First-principles data

Crystal; Symmetry; System; measured; Theory; Remark; Highest zone-center phonon [cm⁻¹]
ordered KI0.5Br0.5; P4/mmm; -; -; DFT-PBE; without LO-TO splitting; 131
MoSeTe; P-6m2; -; -; PBE+D3(BJ); without LO-TO splitting; 337
HfNi4Sn; F-43m; -; -; PET-OMat-S (machine-learned potential); without LO-TO splitting; 350
NbMoCN; P3m1; -; -; DFT-PBE; without LO-TO splitting; 683
HgZnSTe; Pmm2; +0.8% biaxial strain in the (001) plane; -; Stillinger-Weber (force field); without LO-TO splitting; 415
MnBr2; P-3m1; -; -; rev-vdW-DF2; "not the ground state; without LO-TO splitting"; 207
Sn2CdS3; P-3m1; -; -; DFT-PBE; without LO-TO splitting; 230
CaB6; Pm-3m; -; highest zone-centre phonon = 1291 cm⁻¹ (13 K, Raman scattering); PBEsol+SOC; "doubtful: differences from other cells or methods may come from unequal k-meshes, smearings or other settings; without LO-TO splitting"; 1278